Computed values

monoclinic HfO2 (at 12 GPa) was studied in GGA-PBEsol, where its computed lowest direct band-gap energy E_dir equals 4.568 eV. Measurements on HfO2 (monoclinic, P21/c) at ambient pressure find a smallest direct gap of 5.61 eV (powder, 300 K, diffuse reflectance).
InN in F-43m was studied in r²SCAN+D4, where its ΔE relative to the WZ phase equals 13.67 meV per atom.
Within RPBE+D3, ordered GaAl0.5In0.5NAs in P3m1, No. 156 is found to have a computed band gap of 0.00 eV.
Within GGA-PBEsol, KLiTa2O6 in Pmm2 is found to have a computed lowest direct band-gap energy E_dir of 2.290 eV.
A sheet of AgP2BiSe6 was studied in GGA-PBE (remark: doubtful), where its direction-averaged hole mass mh (harmonic mean) equals 1.097 m_e.
Within GGA-PBEsol, ordered Ba0.5Sr0.5ZrO3 in P4/mmm, No. 123 (-0.75% biaxial strain in the (001) plane) is found to have an electron effective mass of 0.48 m_e.
LaNi5 in P6/mmm (on the lattice of LaZn5) was studied in GGA-PBE, where its density of states within about 0.2 eV of the Fermi energy equals 1.195 states/eV per atom, its spin polarization near EF equals -60.33 % and its largest atomic spin magnetic moment equals 0.452 Bohr magnetons.
Within PBE+rVV10L, MoN in P63/mmc, No. 194 (-2% biaxial strain in the (0001) plane) is found to have a cell volume per atom of 9.7 A^3/atom. In the lab, unstrained MoN (P63mc) shows a volume of 10.01 Å³/atom (diffraction).
Within WC, Pt4VSi3 in Pm, No. 6 (remark: doubtful: it relaxed to a cell whose proportions differ from the given one's by over 8%) is found to have a magnetic moment per atom of 0.21 μ_B/atom.
Within GGA-PBE, Cd3PBi in Cmme, No. 67 (remark: doubtful) is found to have a density of states within about 0.2 eV of the Fermi energy of 0.329 states/eV per atom.
InGaAlN3 in Cm, No. 8 (+2.4% biaxial strain in the (010) plane) was studied in revPBE, where its electron effective mass equals 0.14 m_e.
Au in Fm-3m was studied in BLYP, where its computed band gap equals 0.00 eV. When Au (Fm-3m) is measured, the band gap is 0 eV (a metal, no gap).